First-principles data

1. L21 TiCo2Sn, Zn substitutional on Sn (Zn_Sn), 1 in 8: DFT-r2SCAN lattice parameter a 6.027 Å, average distance from the dopant site to its 8 nearest neighbors 2.567 Å, relative change in mean atomic volume -1.591 %
2. WMoS2Se2 in Cm: optB88-vdW calculated electronic band gap 0.9 eV; vs measured: WMoS2Se2 (alloy, P63/mmc): optical gap 1.74 eV (nanostructure, UV-Vis absorbance)
3. Hf2ZrS2Se4 in Cm, 2D form, 1 layer: PBE0@PBE electron affinity (EA) 4.4 eV
4. ε-Cu3Sn in Pmmn, (100) surface, 8.5 Å film: DFT-r2SCAN workfunction 4.7 eV
5. GeSi2N4 in Cc, neutral Si-on-Ge antisite defect (Si_Ge), 28-atom cell, from the pure elements: DFT-PBEsol formation energy E_f -2.4 eV
6. NbWTe4 in P-6m2, neutral Li interstitial (Li_i), 24-atom cell, from the pure elements: r2SCAN+rVV10 (remark: doubtful: it includes the strain energy of another functional's geometry) formation energy E_f -1.1 eV
7. TiO2-II in Pbcn, (100) surface, 9.1 Å film: SevenNet-l3i5 (machine-learned potential) surface energy per unit area 1.1 J/m²; vs measured: TiO2 (rutile, P42/mnm): mean surface energy 2.2 J/m² (anhydrous surface)
8. TiB(0 1 0) surface in Pnma, 9.1 Å film: DFT-PBEsol workfunction 3.9 eV
9. In4PAs2Sb in Pmm2, neutral vacant In site (Va_In) (next to 2 As and 2 P), 32-atom cell: r2SCAN+D3(BJ)-ATM (remark: doubtful: the moment doesn't fit the electron count, so bands are partly filled on this k-mesh) net spin magnetization integrated over the cell 0.646 Bohr magnetons, maximum site-projected spin moment 0.034 Bohr magnetons
10. CaFe2PAs(1 0 0) surface in I4mm, 5.7 Å film: DFT-PBE (remark: doubtful) N(E) within ~0.2 eV of EF 0.925 states/eV per atom
11. Si4Ge3Sn in P3m1, neutral Si vacancy (next to 1 Si and 3 Sn), 32-atom cell, from the pure elements: optB86b-vdW (remark: doubtful: it includes the strain energy of another functional's geometry) formation energy E_f 0.7 eV
12. In3GaTe2Se2 in P3m1, neutral Ga interstitial (Ga_i), 32-atom cell: revPBE+D3 calculated largest gap near EF 0.615 eV, calculated ε(lowest unoccupied) − ε(highest occupied) 0.000 eV